Calculated properties

When RhTiHf2 (space group P4/mmm) (at the lattice parameters of Hf2ZrRh) is calculated with rSCAN, the density of states within about 0.2 eV of the Fermi energy is 1.159 states/eV per atom. We ran vdW-DF3-opt2 on RuOI2 (space group Immm) and found that its density of states within about 0.2 eV of the Fermi energy is 0.489 states/eV per atom and its average band velocity magnitude at EF is 5.154 10⁵ m/s. When unstrained MnBaGe (P4/nmm) is measured, the ordered moment is 3.7 μB (powder, for Mn, neutron diffraction). When MnBaGe (space group P4/nmm) (-3% biaxial strain in (100), no Poisson relaxation) is calculated with r2SCAN+rVV10, the density of states within about 0.2 eV of the Fermi energy is 0.587 states/eV per atom, the spin polarisation near the Fermi level is -5.43 %, the largest local magnetic moment (spin contribution) is 4.062 μ_B, the E_strained − E_unstrained is 10.10 meV/atom and the average in-plane normal stress (+ tensile, − compressive) is -1.818 GPa. We ran DFT (LDA) on ZrTiMo (space group P3m1) and found that its density of states within about 0.2 eV of the Fermi energy is 1.021 states/eV per atom and its average band velocity magnitude at EF is 2.741 10⁵ m/s. When Fe4TiTa (space group F-43m) is calculated with DFT-PBEsol, the density of states within about 0.2 eV of the Fermi energy is 1.488 states/eV per atom, the spin polarisation near the Fermi level is -12.44 %, the Hill-averaged shear modulus GH is 96.91 GPa, the Hill Young's modulus EH is 235.3 GPa, the C11 is 241.3 GPa and the C12 is 85.26 GPa. We ran DFT-HSE06 on Pd2TaP2 (space group P-3m1) (at the lattice parameters of ZrPd2P2) and found that its density of states within about 0.2 eV of the Fermi energy is 0.384 states/eV per atom. We ran DFT-r2SCAN on CuLuSi (space group P63mc) and found that its density of states within about 0.2 eV of the Fermi energy is 0.188 states/eV per atom. When NiAl2Si (space group P63/mmc) (at the lattice parameters of Mg2NiSi) is calculated with DFT-HSE06, the density of states within about 0.2 eV of the Fermi energy is 0.505 states/eV per atom. We ran DFT-HSE06 on NbNS (space group Immm) and found that its density of states within about 0.2 eV of the Fermi energy is 0.112 states/eV per atom. When TiB3N4 (space group Pm) is calculated with DFT-PBEsol, the density of states within about 0.2 eV of the Fermi energy is 0.205 states/eV per atom. When TaCo2B2 (space group I4/mmm) is calculated with AM05, the density of states within about 0.2 eV of the Fermi energy is 0.602 states/eV per atom. When RuWVTa (space group P4mm) (uniaxially strained by -4.5% along [110]) is calculated with DFT-PBEsol, the density of states within about 0.2 eV of the Fermi energy is 0.505 states/eV per atom, the average band velocity magnitude at EF is 3.443 10⁵ m/s, the E_strained − E_unstrained is 26.48 meV/atom and the tension-positive uniaxial stress is -12.38 GPa. When ordered Ba0.5Sr0.25Ca0.25 (space group F-43m) is calculated with rMS-RPBEl, the density of states within about 0.2 eV of the Fermi energy is 1.471 states/eV per atom. When NiCo3Rh2Ti2 (space group Fmmm) (ε = +2.4% along [001], all other strain components zero) is calculated with rev-vdW-DF2, the density of states within about 0.2 eV of the Fermi energy is 1.198 states/eV per atom. When SnGe5 (space group P3m1) (pressurized to 3 GPa) is calculated with DFT-r2SCAN, the density of states within about 0.2 eV of the Fermi energy is 0.025 states/eV per atom. We ran DFT-r2SCAN on AlV2 (space group Fmmm) and found that its density of states within about 0.2 eV of the Fermi energy is 0.782 states/eV per atom, its average band velocity magnitude at EF is 3.306 10⁵ m/s, its Drude ħω_p (rms average over x, y and z) is 4.469 eV and its ρ0λ averaged over transport directions is 10.48 10⁻¹⁶ Ω m². We ran DFT-PBEsol on ZnMgSrSi2 (space group I-4m2) (at the lattice parameters of SrAgZnSi2) and found that its density of states within about 0.2 eV of the Fermi energy is 0.254 states/eV per atom, its Drude ħω_p (rms average over x, y and z) is 3.128 eV, its Drude ħω_p (ab-plane component) is 3.219 eV, its Drude plasma frequency for light polarized along c is 2.937 eV, its ρ0λ averaged over transport directions is 29.80 10⁻¹⁶ Ω m² and its ρλ figure of merit for basal-plane transport is 28.84 10⁻¹⁶ Ω m². We ran N12 on Al3B2N4Sb (space group R3m) and found that its density of states within about 0.2 eV of the Fermi energy is 0.086 states/eV per atom. We ran DFT (LDA) on ordered In0.5Ga0.5Bi (space group I-42d) and found that its density of states within about 0.2 eV of the Fermi energy is 0.063 states/eV per atom. We ran DFT-r2SCAN on Ga2Zr4CN (space group P-3m1) (remark: doubtful: the average over energy may be far from the value at the Fermi level itself, and can even change the other way) and found that its density of states within about 0.2 eV of the Fermi energy is 0.336 states/eV per atom. When MgNi2B2 (space group I4/mmm) is calculated with HISS+SOC, the density of states within about 0.2 eV of the Fermi energy is 0.380 states/eV per atom. When RuNiCuAl2 (space group I4mm) (+2.4% uniaxial strain along [110], other dimensions held) is calculated with OFR2, the density of states within about 0.2 eV of the Fermi energy is 0.455 states/eV per atom. We ran DFT (LDA) on Sc3C (space group P63/mcm) and found that its density of states within about 0.2 eV of the Fermi energy is 1.714 states/eV per atom. We ran DFT (LDA) on Rh3Cu (space group P4/mmm) and found that its density of states within about 0.2 eV of the Fermi energy is 1.051 states/eV per atom. We ran MN12-SX on ZnPt2Au (space group P4/mmm) and found that its density of states within about 0.2 eV of the Fermi energy is 0.431 states/eV per atom and its average band velocity magnitude at EF is 6.942 10⁵ m/s. We ran DFT-PBEsol on Ni3MnS4 (space group P-43m) and found that its density of states within about 0.2 eV of the Fermi energy is 0.520 states/eV per atom, its Hill-averaged shear modulus GH is 33.12 GPa, its Hill Young's modulus EH is 86.78 GPa, its C11 is 149.9 GPa, its C12 is 39.37 GPa and its C44 is 23.20 GPa. When ordered ZnSe0.25Te0.75 (space group Cmmm) is calculated with WC, the density of states within about 0.2 eV of the Fermi energy is 0.418 states/eV per atom. We ran AM05 on ZnCu2Sc3 (space group P4/mmm) and found that its density of states within about 0.2 eV of the Fermi energy is 0.776 states/eV per atom. We ran DFT-r2SCAN on Cr2FeS4 (space group C2/m) (pressurized to 3 GPa) and found that its density of states within about 0.2 eV of the Fermi energy is 0.564 states/eV per atom. When PdTiTe4 (space group P-3m1) is calculated with OFR2 (remark: doubtful: the average over energy may be far from the value at the Fermi level itself, and can even change the other way), the density of states within about 0.2 eV of the Fermi energy is 0.514 states/eV per atom. We ran vdW-DF2 on Ti4N3 (space group Cmmm) and found that its density of states within about 0.2 eV of the Fermi energy is 0.606 states/eV per atom. In the lab, MoFeMn2O6 (R3) shows an ordered moment of 3.8 μB (for Mn, 10 K, powder neutron diffraction). When MoFeMn2O6 (space group R3) is calculated with r2SCAN-L (remark: doubtful), the density of states within about 0.2 eV of the Fermi energy is 0.455 states/eV per atom, the spin polarisation near the Fermi level is -61.52 % and the largest local magnetic moment (spin contribution) is 3.874 μ_B.